Simulation summary

Q: What does PET-OMAD-S (machine-learned potential) give for MgSe (magnesium selenide) (Cmc2_1, no. 36)?
A: The θ_D from elastic constants is 210.4 K.

When Mo (Im-3m) is measured, the product of resistivity and mean free path is 7.7 10⁻¹⁶ Ω m² (film, 295 K, by Fuchs' model, Fuchs-Sondheimer fit of resistivity against thickness). When unstrained Mo (Im-3m) is measured, the plasma energy is 5.78 eV (from infrared Drude fit, optical) and the plasma energy is 7.5 eV.
Q: What does PBEsol give for Mo (molybdenum) (+3% uniaxial strain along [111])?
A: The N(E) within ~0.2 eV of E_F is 0.618 states/eV per atom, the average electron speed at the Fermi level is 8.087 10⁵ m/s, the Drude plasma energy ħω_p averaged over directions is 8.716 eV, the ħω_p,ab is 8.686 eV, the Drude plasma frequency for light polarized along c is 8.777 eV and the orientationally averaged ρλ figure of merit is 5.950 10⁻¹⁶ Ω m².

As measured, Cd0.5Zn0.5S0.5Se0.5 (wurtzite, P63mc) has a band gap of 2.43 eV (film, 300 K, optical transmission).
Q: What does HSE06 give for ordered Cd0.5Zn0.5S0.5Se0.5 (R3m, no. 160)?
A: The calculated smallest direct gap is 1.689 eV.

Experiment gives LuN (Fm-3m) a volume of 13.53 Å³/atom (diffraction).
Q: What does r²SCAN give for rock salt lutetium(III) nitride?
A: The atomic volume is 13.3 Å³/atom.

Task: estimate the PBEsol result for La2O2Se (lanthanum oxyselenide) (P-3m1, no. 164) (+2.25% uniaxial strain along [0001]).
Answer: frequency of the lowest Γ-point optical mode (negative values denote imaginary frequencies) 101.4 cm⁻¹, orientation-averaged phonon thermal conductivity at 300 K 9.657 W/mK, lattice thermal conductivity κ_⊥ (normal to c) at 300 K 10.67 W/mK, lattice thermal conductivity κ_L along c at 300 K 7.635 W/mK and isotropic average of the lattice thermal conductivity tensor at 300 K in the absence of isotopic disorder 9.891 W/mK

Q: What does Tersoff (force field) give for zinc blende ZnO (+1.2% uniaxial strain along [110])?
A: The strain energy is 0.462 meV per atom and the σ_uniaxial (tensile > 0) is 0.784 GPa.

Task: estimate the PBEsol result for AuCuIn2 (P-3m1, no. 164).
Answer: bulk elastic modulus 88 GPa

Task: estimate the PBEsol result for CaMgGe2O6 (R-3, no. 148).
Answer: atomic volume 12.3 Å³/atom